DFT results

According to PBE+D3, zinc selenide (ZnSe) (P6_3/mmc) has a cell volume per atom of 19.0 Å3/atom. Experiment gives ZnSe (F-43m) a volume of 22.55 Å³/atom (diffraction). At the DFT (PBEsol) level, PdNi7Si8 (Cm) (-3% biaxial strain in the (001) plane, other dimensions held) shows a mean nearest-neighbour distance of 2.242 Å, a minimum first-shell coordination distance d_min of Ni of 2.212 Å and a longest Ni bond length in the first coordination shell of 2.684 Å. At the DFT (PBEsol) level, Mg7ZnO8 (P2/m) shows a cell volume per atom of 9.4 Å3/atom. According to DFT (PBE), KNaVNbO6 (Pmmm) has a formation energy from the elements of -2.31 eV atom⁻¹. According to DFT (PBE), BaSrHf2O6 (Fm-3m) has a conduction-band effective mass of 0.46 mₑ. At the mBJ level, ordered Ga0.5Al1.5Se3 (Cm) shows a conduction-band effective mass of 0.19 mₑ. At the PET-OMat-S (machine-learned potential) level, Zr2GeSiS2 (P-4m2) (-1.6% biaxial strain in the (001) plane) (remark: without LO-TO splitting) shows a highest Γ-point phonon frequency of 318 cm^-1. At the AM05 level, NiCu3 (Pmmm) (-3.6% biaxial strain in the (001) plane) shows a DOS within ~0.2 eV of EF of 0.500 states/eV per atom and a mean Fermi speed of 5.091 10⁵ m/s.